Calculated properties

* Sr2FeOsO6 [P4/mmm], P4/mmm order with 33% unlike pairs: r²SCAN (remark: doubtful) near-Fermi-level density of states (DOS, window half-width ≈ 0.4 eV) 0.337 states/eV per atom, largest atomic spin magnetic moment 3.833 Bohr magnetons
* rock-salt SrTe [Fm-3m]: r²SCAN crystal density 4.731 g/cc, average distance from each atom to its closest neighbor 3.355 angstrom, unit-cell edge length a 6.711 angstrom, average distance from the Te site to its 6 nearest neighbors 3.355 angstrom [measured: density = 4.83 g/cm³ (rock-salt), a = 6.66 Å (cF8)]
* H2SeO4 [P212121], +0.5% [010] uniaxial strain: HSE06@PBE calculated Eg 5.7 eV
* FePd3 [Pmmm], in the unit cell of FeCo3: WC total magnetic moment per atom 0.9 μB/atom [measured: unstrained FePd3 (Cu3Au type, Pm-3m): saturation moment per atom = 1.1 μB (polycrystal, atomically ordered, extrapolated to 0 K, magnetisation)]
* ZrMo3N4 [Cmmm]: PET-OMat-S (machine-learned potential) lowest q = 0 optical phonon frequency ν_opt (minus sign if imaginary) -275.4 cm-1
* Ce2BiO2 [I4/mmm], (100) biaxial strain, ε = +1.5%: PET-OMat-S (machine-learned potential) energy relative to the unstrained structure 3.866 meV/atom, half-trace of the in-plane stress tensor (compression negative) 1.796 GPa
* NaZn2 [P6/mmm], at 8 GPa: LDA near-Fermi-level density of states (DOS, window half-width ≈ 0.2 eV) 0.269 states/eV per atom
* HfWO5 [Pm], (010) biaxial strain, ε = -3%: GGA-PBEsol (remark: doubtful) near-Fermi-level density of states (DOS, window half-width ≈ 0.2 eV) 0.058 states/eV per atom
* Zn2SnGeN4 [Pc], at 5 GPa: HSE06@PBE calculated direct band gap 2.142 eV
* WTaCSi [R3m]: GGA-PBE volume per atom 14 A^3/atom
* WReS4 [Cm], +1.5% biaxial strain in the (100) plane: r²SCAN+D3(BJ) unit-cell edge length a 12.31 angstrom, unit-cell parameter b 3.210 angstrom, lattice constant c 5.583 angstrom, crystal density 7.592 g/cc, average distance from each atom to its closest neighbor 2.388 angstrom, minimum distance from W to its nearest neighbors 2.399 angstrom
* ZrTiN2 [P4/mmm], -1.5% uniaxial strain along [001]: GGA-PBE avg. transverse strain εT 0.289 %
* TaReS2Te2 [P3m1]: PBE+D3(BJ) near-Fermi-level density of states (DOS, window half-width ≈ 0.2 eV) 0.853 states/eV per atom
* Sr3Sb4 [Fdd2]: r²SCAN electron effective mass 0.25 mₑ
* Y [R-3m], P = 6 GPa: MEAM (force field) volume per atom 30 A^3/atom [measured: Y (P63/mmc) at ambient pressure: volume = 33.79 Å³/atom (diffraction)]
* ordered Si0.25Ge0.75C [P-43m], +1% [001] uniaxial strain: GGA-PBEsol electron effective mass 0.39 mₑ
* L12 Fe3Ga: GGA-PBE (remark: doubtful: it includes the strain energy of another functional's geometry) E_form -0.1 eV/atom
* LaScTa2O8 [P2]: GGA-PBE E_form -3.2 eV/atom
* PTaF8 [Cmmm]: GGA-PBE (remark: doubtful) electron effective mass 6.95 mₑ
* CdZnIn4O8 [F-43m], P = 20 GPa: r²SCAN unit-cell edge length a 8.780 angstrom, crystal density 7.507 g/cc, average distance from each atom to its closest neighbor 2.048 angstrom, average distance from the In site to its 6 nearest neighbors 2.126 angstrom
* B2 FeRh: MACE-MPA-0 (machine-learned potential) polycrystalline longitudinal sound velocity 5.377 km s⁻¹, shear sound speed (polycrystalline) 2.492 km s⁻¹, elastic Debye temperature θD 349.1 K
* CoNi3Si4 [R3], +1% biaxial strain in the (0001) plane: GGA-PBE volume per atom 11 A^3/atom
* VHfTaS6 [P3m1], +1% [1-100] uniaxial strain: GGA-PBE near-Fermi-level density of states (DOS, window half-width ≈ 0.2 eV) 0.341 states/eV per atom, spin polarization around the Fermi energy 42.62 %, largest atomic spin magnetic moment 1.419 Bohr magnetons
* MoFeAs8 [P-31c]: GGA-PBE largest atomic spin magnetic moment 0.000 Bohr magnetons
* SnO [Pmn21]: LDA (VWN) calculated direct band gap 2.013 eV [measured: SnO (P4/nmm): smallest direct gap = 2.27 eV]
* wurtzite ZnS [P63mc], +1.5% uniaxial strain along [0001]: PET-OMat-S+D3(BJ) (machine-learned potential) volume per atom 20 A^3/atom [measured: unstrained ZnS (P63mc): volume = 19.81 Å³/atom (diffraction)]
* perovskite SrTaNO2: GGA-PBEsol E_form -2.5 eV/atom
* HfTi2SnS8 [C2/m]: WC near-Fermi-level density of states (DOS, window half-width ≈ 0.4 eV) 0.216 states/eV per atom
* hexagonal GaInO3: r²SCAN lowest q = 0 optical phonon frequency ν_opt (minus sign if imaginary) 86.70 cm-1, direction-averaged optical dielectric constant 4.093, static refractive index n(0) averaged over directions 2.023
* ordered In0.5Ga0.5N [Cm], -0.5% [010] uniaxial strain: HSE06@PBE calculated Eg 1.3 eV [measured: In0.5Ga0.5N (alloy, wurtzite, P63mc): band gap = 1.75 eV (film, 295 K, optical absorption)]
* rhombohedral BiFeO3 [R3c], (0001) biaxial strain, ε = +3%: GGA-PBE lattice strain Δd/d0 of the (0001) planes -1.706 %
* InTe, two-dimensional structure, in the unit cell of InSe: HSE06@PBE calculated direct band gap 2.434 eV